First-principles data

Experiment gives Cu3 Mo2 O9 (monoclinic P2_1/m, P21/m) an ordered moment of 0.69 μB (for Cu, 1.6 K, neutron powder diffraction). With TASK, we obtain for Cu3 Mo2 O9 [P-1] a max. atomic spin moment ms of 0.655 μB.
With r²SCAN+rVV10, we obtain for Cl6 Cs2 Mg1 Mn1 [I4/mmm] a max. atomic spin moment ms of 4.572 μB.
With HISS, we obtain for I4 Mn1 [P-1] a max. atomic spin moment ms of 4.269 μB.
Calculations on the (001) facet of F1 O1 V1 [P4₁2₁2] (12.1 Å thick film) with HISS yield a max. atomic spin moment ms of 1.651 μB.
With DFT-r2SCAN, we obtain for the (110) facet of Hf3 Ir2 Mn1 [P4/mmm] (4.6 Å thick film) a max. atomic spin moment ms of 3.528 μB.
Calculations on a 2D sheet of Ge1 I6 Mn2 [P-31m] (1 monolayer) with LDA (VWN) (remark: not the ground state) yield a max. atomic spin moment ms of 4.430 μB.
With SOGGA, we obtain for the (10-11) surface of PbMn2Cl6 [P-31m] (12.4 Å film) a max. atomic spin moment ms of 4.437 μB.
With DFT-PBEsol, we obtain for Er1 O8 P2 Rb3 [P-3m1] a max. atomic spin moment ms of 2.891 μB.
With MS1, we obtain for NiBiF5 [C2/c] (remark: not the ground state) a max. atomic spin moment ms of 1.785 μB.
As measured, MnWO4 (P2/c) has an ordered moment of 4.6 μB (for Mn, at a low temperature, by neutron powder diffraction, on a polycrystal). With rSCAN, we obtain for MnWO4 [P2/c] a max. atomic spin moment ms of 4.466 μB.
Calculations on the (100) facet of Ni1 O3 Y1 [Pnma] (5.5 Å thick film) with DFT-HSE06 yield a max. atomic spin moment ms of 0.916 μB.
Calculations on a vanadium atom occupying a Sn lattice site in berndtite (SnS₂) [P-3m1] (on 1 of 9 sublattice sites) with r²SCAN+rVV10 yield a max. atomic spin moment ms of 1.185 μB.
In the lab, Pu2O3 (P-3m1) shows an ordered moment of 0.6 μB (powder, for Pu, neutron diffraction below the Neel temperature of 19 K). With DFT-HSE06, we obtain for A-type Pu₂O₃ a max. atomic spin moment ms of 4.242 μB.
With mBEEF, we obtain for a neutral H interstitial in KAt [Fm-3m] (32-atom cell) (remark: doubtful: differences from other cells or methods may come from unequal k-meshes, smearings or other settings) a max. atomic spin moment ms of 0.324 μB.
Calculations on Sr2UCu2S5 [C2/m] with DFT-PBEsol yield a max. atomic spin moment ms of 1.733 μB.
Calculations on the (001) facet of Cu1 F3 Na1 [Pnma] (8.1 Å thick film) with DFT-HSE06 (remark: doubtful: two programs disagree under PBEsol) yield a max. atomic spin moment ms of 0.833 μB.
Calculations on F2 O1 V1 [P1] with DFT-PBEsol yield a max. atomic spin moment ms of 1.177 μB.
With DFT-r2SCAN, we obtain for the (11-20) facet of Br6 Na3 Sm1 [R-3] (3.7 Å thick film) a max. atomic spin moment ms of 5.190 μB.
With DFT-PBEsol, we obtain for the Liᵢ⁰ defect in Cs1 F6 Li1 Zr1 [P312] (supercell size: 27 atoms) (remark: doubtful: two programs disagree under PBEsol) a max. atomic spin moment ms of 0.553 μB.
With DFT-r2SCAN, we obtain for the Va_N⁰ defect (site 2 of 2) in Al2 N1 P1 [P3m1] (supercell size: 32 atoms) a max. atomic spin moment ms of 0.041 μB.
Calculations on the (11-20) surface of BaIrPtO6 [P312] (10.6 Å film) with DFT-r2SCAN yield a max. atomic spin moment ms of 0.749 μB.
Calculations on a sheet of FePd2O6 with DFT-r2SCAN yield a max. atomic spin moment ms of 3.445 μB.
Calculations on Mg1 O3 V1 [Cmcm] with vdW-DF-cx yield a max. atomic spin moment ms of 0.980 μB.
Calculations on elpasolite-type K₂LiFeF₆ [Fm-3m] with DFT (LDA) yield a max. atomic spin moment ms of 4.122 μB.
Calculations on the (100) facet of Na2 Ni1 O2 Rb1 [I4/mmm] (6.9 Å thick film) with DFT-r2SCAN yield a max. atomic spin moment ms of 0.869 μB.
Calculations on MnAuO3 [P21/m] with DFT-r2SCAN (remark: not the ground state) yield a max. atomic spin moment ms of 3.387 μB.
With TM, we obtain for Cs2 Cu1 I6 Mn1 [I4/mmm] a max. atomic spin moment ms of 3.990 μB.
Calculations on Cu1 N6 O12 Pb1 Tl2 [Fmmm] with DFT-r2SCAN (remark: doubtful: this method may have relaxed the cell to another structure than the given one) yield a max. atomic spin moment ms of 0.541 μB.
With DFT-PBEsol, we obtain for the (100) surface of CaVAs2O8 [C2/m] (8.0 Å film) a max. atomic spin moment ms of 0.258 μB.
With PBEsol+SOC, we obtain for MgV4S8 [F-43m] a max. atomic spin moment ms of 1.392 μB and a magnitude of the largest atomic orbital magnetic moment of 0.014 μB.
Calculations on the P_O defect in Br2 O1 Sr2 [Ibam] (on 1 of 6 sublattice sites) with DSH (remark: doubtful: differences from other cells or methods may come from unequal k-meshes, smearings or other settings) yield a max. atomic spin moment ms of 0.640 μB.
Calculations on Fe1 K1 O4 Rb1 Tl1 [I-4] with DFT-r2SCAN (remark: not the ground state) yield a max. atomic spin moment ms of 3.937 μB and a mixing energy relative to K₂TlFeO₄ and Rb₂TlFeO₄ in the I-4 structure of 10.71 meV atom⁻¹.